CdSe (space group F-43m) (on the lattice of CdS) was studied in optB88-vdW, where its ν (Hill average) equals 0.464. Experiment gives unstrained CdSe (P63mc) a Poisson's ratio of 0.37.

Within DFT-PBEsol, rhombohedral CaCr4O8 (calcium chromium oxide) (space group R-3m, rhombohedral) is found to have a ρ of 3.952 g/cm³, a nearest-neighbor distance averaged over all atoms of 1.966 Å, a lattice parameter a of 5.773 Å, a lattice constant c of 16.42 Å and a mean distance between the chromium site and the 6 closest atoms of 1.940 Å.

Within hybrid DFT (HSE06), trigonal ordered AlSe0.75S0.25 (space group P3m1, trigonal) is found to have a calculated smallest valence-to-conduction band gap at the same k-point of 3.104 eV.

trigonal ordered ZnS0.5Se0.5 (space group P3m1, trigonal) (at p = 2 GPa) was studied in PET-OMat-S (machine-learned potential), where its volume equals 21.2 A^3/atom.

orthorhombic LaMnSi2 (lanthanum manganese silicide) (space group Cmcm, orthorhombic) (-3% (100) biaxial strain) was studied in SCAN, where its net magnetization equals 0.49 μB/atom. In the lab, unstrained LaMnSi2 (Cmcm) shows a saturation moment per atom of 0.45 μB (powder, 4.2 K, magnetisation extrapolated to infinite field).

rhombohedral Cd2AsCl (space group R3m, rhombohedral) (+1.6% (0001) biaxial strain) was studied in DFT-PBEsol, where its energy relative to the unstrained structure equals 3.897 meV/atom and its mean in-plane stress (negative in compression) equals 1.415 GPa.

monoclinic ordered ZrSe1.5S0.5 (space group Cm, monoclinic) was studied in PBE+D3(BJ), where its volume equals 23.6 A^3/atom.

Within DFT-PBEsol, rhombohedral CGe2Si7 (space group R3m, rhombohedral) (remark: doubtful) is found to have a density of electronic states g(E) within roughly 0.2 eV on either side of the Fermi level of 0.090 states/eV per atom.